DFT results

tetragonal ordered Sc₀.₅Al₀.₅N in #122 | PET-MAD-S 1.6+D3(BJ) (machine-learned potential) | energy of formation: -1.74 eV/atom
monoclinic TiZrSe₂Te₂ in #6 | optB88-vdW | energy of formation: -1.12 eV/atom
orthorhombic Sr₃Co₂O₅ in #71 | PBE+U | energy of formation: -2.33 eV/atom
monoclinic MgCdZn₂S₄ in #6 | PET-MAD-S 1.6+D3(BJ) (machine-learned potential) | energy of formation: -1.16 eV/atom
trigonal GeBi₃SbTe₇ in #156 | r2SCAN (remark: doubtful: it includes the strain energy of another functional's geometry) | energy of formation: -0.18 eV/atom
monoclinic Ga₆AsSb₅ in #8 | WC | energy of formation: -0.14 eV/atom
tetragonal Sr₂GaTaO₆ in #87 | LDA | energy of formation: -3.15 eV/atom
tetragonal SbO₂ in #141 | LAK | energy of formation: -1.32 eV/atom; vs measured: Sb2O4 (cervantite, Pna21): formation enthalpy = -907.5 kJ/mol (298.15 K)
trigonal Cd₂Hg₃Zn₃S₈ in #156 | PBE | energy of formation: -0.47 eV/atom
trigonal TiSiC₂ in #156 | PBEsol (remark: doubtful: it includes the strain energy of another functional's geometry) | energy of formation: -0.13 eV/atom
alpha-LiAlO₂ in #166 | PBEsol | energy of formation: -2.79 eV/atom; vs measured: LiAlO2 (P41212): formation enthalpy = -3.08 eV/atom (298 K, Kubaschewski's thermochemical tables)
rhombohedral ordered Ga₀.₅In₀.₅N in #166 | MACE-MPA-0 (machine-learned potential) | energy of formation: 0.15 eV/atom